Compound & Symmetry & Case & Functional & Calculated smallest direct gap [eV] & observed \\
\hline
trigonal BaGe2MgO8Sr2 & P-3m1 & - & r²SCANh & 5.321 & - \\
monoclinic Al8AsP7 & Cm & - & DFT (PBE) & 1.569 & - \\
Mo2Se3Te & P3m1 & +1.5% biaxial strain in the (0001) plane, other dimensions held & HSE06@PBE & 1.517 & Mo2Se3Te (alloy, P63/mmc): optical gap 1.42 eV (1 layer, photoluminescence peak) \\
orthorhombic tridymite (silica) & C222_1 & +2% equibiaxial strain in (001), other strain components zero & HSE06@PBE & 7.338 & unstrained SiO2 (P42/mnm): optical gap 8.75 eV (single crystal, 290 K, optical absorption threshold) \\
tetragonal magnesium cadmium phosphide Mg3Cd3P4 & P-42m & - & PBE0 & 1.939 & - \\
gallium telluride & - & two-dimensional (2D) nanosheet, uniaxially strained in-plane by +2%, normal to a shortest lattice vector & HSE06@PBE & 2.213 & - \\
tetragonal Ba2O8TeW & I-4 & - & HSE06@PBE & 5.003 & - \\
wurtzite indium antimonide & P6_3mc & external pressure of 3 GPa & DFT (r2SCAN) & 0.410 & InSb (zinc blende, F-43m) at ambient pressure: band gap 0.23 eV (literature experimental data extrapolated to 0 K) \\